Simulation summary

formula & symmetry & case & experimental value & method & remark & result \\
\hline
CoF$_2$ (cobalt(II) fluoride) & #136 & - & bulk modulus 102 GPa & CHGNet 0.3.0 (machine-learned potential) & - & bulk modulus 79 GPa \\
Cs3GaO3 & C2/m & - & - & GGA-PBEsol & - & density 5.397 g/cm³; mean distance to the nearest neighbour 2.309 Å; lattice constant a 7.628 Å; lattice constant b 12.00 Å; lattice constant c 7.206 Å; β of the conventional cell 105.5 ° \\
cinnabar-type HgSe & P3221 & - & HgSe (F-43m): highest zone-centre phonon 132 cm⁻¹ (far-infrared reflectivity) & PBE+D3(BJ) & without LO-TO splitting & highest zone-center phonon frequency 209 cm-1 \\
Sr$_2$Pb$_2$O$_3$S & #42 & -0.8% biaxial strain in the (001) plane & - & HSE06@PBE & - & calculated smallest direct gap 1.423 eV \\
In$_2$Ga$_2$SSe$_3$ & #156 & -3% biaxial strain in the (0001) plane, other dimensions held & - & PBE+D3(BJ) & - & mean distance to the nearest neighbour 2.509 Å; shortest distance from S to its first shell of neighbours 2.391 Å; longest distance from S to its first shell of neighbours 2.391 Å \\
orthorhombic dimolybdenum carbide & - & -1.5% uniaxial strain along [100] & - & PET-MAD-S 1.6 (machine-learned potential) & - & volume 12 Å³/atom \\
m-hafnium oxide & - & - & smallest direct gap 5.61 eV (monoclinic, powder, 300 K, diffuse reflectance) & r2SCAN+rVV10 & - & calculated smallest direct gap 4.581 eV \\
Ga$_2$PSb & #123 & on the lattice of In2PSb & - & r2SCAN meta-GGA & - & calculated band gap 0.0 eV \\